DFT results

* chromium germanium carbide MAX phase: PBE0 unit-cell edge length a 3.022 Å, c-axis lattice parameter 12.445 Å [observed: a = 2.954, c = 12.107 Å (295 K, powder XRD)]
* avicennite (thallium(III) oxide): DFT (r2SCAN) unit-cell edge length a 10.604 Å [observed: a = 10.59 Å (D5_3 (bixbyite type), diffraction)]
* scheelite-type calcium molybdate: hybrid DFT (HSE06) unit-cell edge length a 5.238 Å, c-axis lattice parameter 11.455 Å [observed: a = 5.224, c = 11.428 Å (298 K, diffraction)]
* CdI2-type titanium ditelluride: PBE+D3 unit-cell edge length a 3.697 Å, c-axis lattice parameter 6.384 Å [observed: a = 3.8 Å (CdI2 type)]
* monoclinic CsSbSe2 (space group P2_1/c): PBE0 unit-cell edge length a 7.970 Å, unit cell dimension b 10.379 Å, c-axis lattice parameter 7.402 Å, beta 101.49 degrees
* Tm2CdS4 (space group Fd-3m): B3LYP unit-cell edge length a 11.259 Å [observed: a = 11.1 Å (spinel)]
* cubic HoPt3 (space group Pm-3m): DFT (r2SCAN) unit-cell edge length a 4.079 Å [observed: a = 4.058 Å (ordered Cu3Au type)]
* wurtzite zinc sulfide (space group P6_3mc): r2SCAN-L unit-cell edge length a 3.812 Å, c-axis lattice parameter 6.252 Å [observed: a = 3.811, c = 6.234 Å (wurtzite, from (10-10) surface unit mesh, LEED intensity analysis)]
* marcasite-type iron diselenide: rVV10 unit-cell edge length a 4.883 Å, unit cell dimension b 5.866 Å, c-axis lattice parameter 3.643 Å [observed: a = 4.8 Å (oP6, on the paper's own axes)]
* In2Te3 (space group Imm2): revPBE+D3 unit-cell edge length a 4.333 Å, unit cell dimension b 13.037 Å, c-axis lattice parameter 6.114 Å
* niobium tin carbide MAX phase (space group P6_3/mmc): DFT (LDA) unit-cell edge length a 3.213 Å, c-axis lattice parameter 13.647 Å [observed: a = 3.24, c = 13.8 Å (MAX phase)]
* cubic SmRh2 (space group Fd-3m): AM05 unit-cell edge length a 7.490 Å [observed: a = 7.54 Å (diffraction)]